Simulation summary

1. CoNiO2 (space group No. 166): rigid-ion Morse (force field) V/N 13.2 Å3/atom
2. Si2GeC (space group No. 115): MS2 V/N 15.2 Å3/atom
3. In2AlBN4 (space group No. 8): optB88-vdW V/N 11.7 Å3/atom
4. Se3S (space group Im-3m): DFT-PBEsol V/N 20.4 Å3/atom
5. LaScO3 (space group P21/m): DFT-PBE V/N 16.2 Å3/atom; vs experiment: LaScO3 (Pnma): volume 13.31 Å³/atom (diffraction)
6. AgAl (space group R-3m): DFT-PBEsol V/N 16.2 Å3/atom
7. Nb4Hf2B4C (space group No. 5): PET-OMat-S (machine-learned potential) V/N 13.7 Å3/atom
8. ReMoWTiS8 (space group No. 25): PBE+D3(BJ) V/N 17.3 Å3/atom
9. PdNiPt2Fe2 (space group No. 1): EAM (force field) V/N 12.9 Å3/atom
10. ZnCdMgO3 (space group No. 156): DFT-PBE V/N 13.8 Å3/atom
11. delafossite copper indium oxide: PBE+D3 V/N 14.3 Å3/atom; vs experiment: volume 13.60 Å³/atom (diffraction)
12. monteponite (cadmium(II) oxide): DFT-PBE V/N 13.5 Å3/atom; vs experiment: volume 12.95 Å³/atom (diffraction)